[HISS] Mg2Zn3Ga4 (space group Fmmm), (110) surface, 6.6 Å film (remark: doubtful: the cells may differ in a second way, such as a distortion that only some of them made, so their differences needn't come from the stated change): work function = 4.17 eV
[DFT (PBEsol)] ordered Sn0.2Ge0.8 (space group #88), (100) slab, d_slab = 9.2 Å, hydrogen termination: surface energy relative to the bulk and H2 molecules = 0.423 J/m²
[r2SCAN meta-GGA] Pt6PdSn (space group #123), neutral tin-on-platinum antisite (Sn_{Pt}) (next to 4 Pd and 8 Pt), relative to the pure elements, supercell of 32 atoms (remark: doubtful): defect formation energy = -1.21 eV
[PET-OMat-S (machine-learned potential)] CuTl2PbN6O12 (space group #69), neutral copper-on-thallium antisite (Cu_{Tl}), relative to the pure elements, supercell of 44 atoms: defect formation energy = 2.12 eV
[HSE06 hybrid DFT] LiMoOsAl (space group #216): density of states within about 0.2 eV of the Fermi level = 0.054 states/eV per atom
[DFT (PBEsol)] stannite Cu2CdSiTe4 (space group #121), arsenic-on-cadmium substitution (As_{Cd}), 1 out of 4: substitution energy = 1.88 eV
[DFT (PBEsol)] BaZnGe (space group #194): density of states within about 0.2 eV of the Fermi level = 0.305 states/eV per atom
[r2SCAN+rVV10] YO (space group #166), (11-20) slab, 10.7 Å thin film (remark: doubtful: it includes the strain energy of another functional's geometry): surface energy = 1.20 J/m²
[r2SCAN meta-GGA] GaBiTe2 (space group #166), (10-10) slab, 3.8 Å thin film: mean distance to the nearest neighbour = 2.818 Å, distance between the film's outermost nuclei = 3.855 Å, shortest distance between two atoms = 2.593 Å
[r2SCAN meta-GGA] RbK2NbO4 (space group #121), (100) slab, 8.9 Å thin film: electron affinity = 2.28 eV
[vdW-DF2] Nb5Ru (space group #123) (remark: doubtful: it includes the strain energy of another functional's geometry): energy of formation = -0.10 eV per atom
[r2SCAN+rVV10] Ta2N (space group #162), cobalt-on-tantalum substitution (Co_{Ta}), 1 out of 18: density of states within about 0.4 eV of the Fermi level = 0.360 states/eV per atom, spin polarisation near the Fermi level = -6.86 %, net spin moment of the cell = 2.355 μB, largest spin moment on one atom = 1.912 μB
[optB88-vdW] Ba2SrAg2 (space group #127): density of states within about 0.4 eV of the Fermi level = 0.780 states/eV per atom
[TASK] AuAlClBr3, sulfur-on-bromine substitution (S_{Br}) (site 2 of 3) in a sheet, 1 out of 18 (remark: doubtful): electron affinity = 6.18 eV
[DD-r2SCANH] orthorhombic CaSnO3, sodium-on-calcium substitution (Na_{Ca}), 1 out of 8: calculated widest gap near the Fermi level = 3.827 eV, calculated gap between filled and empty levels = 1.056 eV, net spin moment of the cell = 1 μB, largest spin moment on one atom = 0.417 μB [experimental value: undoped CaSnO3 (perovskite, Pnma): optical gap = 4.44 eV]
[r2SCAN meta-GGA] VWAsP (space group Pmn21), (100) surface, 9.8 Å film: calculated band gap = 0.00 eV
[PET-OMAD-S (machine-learned potential)] La2AgIn3 (space group P3m1): bulk modulus = 56 GPa
[r2SCAN meta-GGA] ScZrSe (space group #129), (101) slab, 10.4 Å thin film: density of states within about 0.2 eV of the Fermi level = 0.992 states/eV per atom
[r2SCAN meta-GGA] Ir3PtGe4 (space group #6): lattice constant a = 5.574 Å, lattice constant b = 3.594 Å, lattice constant c = 6.296 Å
[DFT (PBEsol)] Sc2C (space group #164), lead-on-scandium substitution (Pb_{Sc}), 1 out of 18: density of states within about 0.4 eV of the Fermi level = 0.777 states/eV per atom
[PET-OMat-S (machine-learned potential)] HfRuNiZn (space group Pmmm): shear modulus (Hill average) = 72.05 GPa, Young's modulus (Hill average) = 189.2 GPa, Poisson's ratio (Hill average) = 0.313
[DFT (PBEsol)] SrAuBi (space group P63mc): lattice constant a = 4.820 Å, lattice constant c = 8.481 Å [experimental value: a = 4.782, c = 8.64 Å (single crystal, 110 K, synchrotron single-crystal X-ray diffraction)]
[HSEsol] PtBi2 (space group P-3m1): density of states within about 0.4 eV of the Fermi level = 0.492 states/eV per atom
[PET-OMat-S (machine-learned potential)] La2Ni2Ga (space group #15), (010) slab, 11.0 Å thin film: surface energy = 0.95 J/m²